SnTa3O6 in P63 | r2SCAN | volume 14 Å³ per atom
monoclinic AgZnGaSe3 in Cm | r2SCAN+rVV10 | volume 24 Å³ per atom
Li2CaMgAl2N4 in Pc | r2SCAN | volume 11 Å³ per atom
tetragonal Al2Te3 in P42/mnm | r2SCAN | volume 34 Å³ per atom
orthorhombic ZrGe in Cmcm | r2SCAN | volume 19 Å³ per atom
Ba2La3Pd9P7 in P-6 | r2SCAN+rVV10 | volume 19 Å³ per atom
Ag2Nb3O7F3 in P21 | r2SCAN | volume 13 Å³ per atom
tetragonal CuAlS2 in P-4m2 | r2SCAN+rVV10 | volume 18 Å³ per atom [lab value: CuAlS2 (I-42d): volume = 18.57 Å³/atom (diffraction)]
triclinic Ba6VMo5O24 in P-1, nonmagnetic calculation | r2SCAN+U | volume 17 Å³ per atom
monoclinic NaAgAl2F8 in P21/m | r2SCAN | volume 12 Å³ per atom
hexagonal AlP in P6cc | r2SCAN | volume 25 Å³ per atom
monoclinic Ir2GeSi in P21/c | r2SCAN | volume 15 Å³ per atom
monoclinic MgGa2O4 in P2/c | HSE06 | volume 10 Å³ per atom
Ba4PtSe3 in Pm-3m | r2SCAN+rVV10 | volume 35 Å³ per atom
monoclinic MgAl6Si4C9 in P21/c | HSEsol | volume 11 Å³ per atom
K2NiCu4F2 in P4/nmm | r2SCAN | volume 15 Å³ per atom
monoclinic CsSc12Si2Te12 in P21/m | r2SCAN+rVV10 | volume 28 Å³ per atom
tetragonal BaPb9W10O40 in I-4 | r2SCAN | volume 15 Å³ per atom
MnIn15Te7Se16Br in Cm | r2SCAN+rVV10 | volume 34 Å³ per atom
monoclinic Ru9Rh6PdAu8 in C2/m | r2SCAN | volume 15 Å³ per atom
hexagonal Sc2InHf2N3 in P63/mmc | r2SCAN | volume 14 Å³ per atom
orthorhombic Sm4RhSn4 in Pnma | r2SCAN | volume 26 Å³ per atom
tetragonal LiAgCdSiO4 in I-4 | r2SCAN+rVV10 | volume 12 Å³ per atom
Sc5Zr7Ni8Cu4Sn12 in Cm | r2SCAN | volume 19 Å³ per atom
Cd(OH)F in P63mc | r2SCAN+rVV10 | volume 11 Å³ per atom
VO2F·H2O in Pc | r2SCAN+rVV10 | volume 9 Å³ per atom
monoclinic AgPSF2 in P21/c | r2SCAN | volume 18 Å³ per atom
hexagonal Ti4AlSn2N2 in P-6m2 | r2SCAN | volume 15 Å³ per atom
cubic Dy5Lu3Ru2Sn2 in F-43m | r2SCAN | volume 25 Å³ per atom
monoclinic Y2Sc6Hf3S9 in Cm | r2SCAN | volume 20 Å³ per atom
trigonal Sc9Sb3N8 in P-3m1 | PBEsol | volume 14 Å³ per atom
orthorhombic Ca4Cu3Ga in Amm2 | r2SCAN | volume 24 Å³ per atom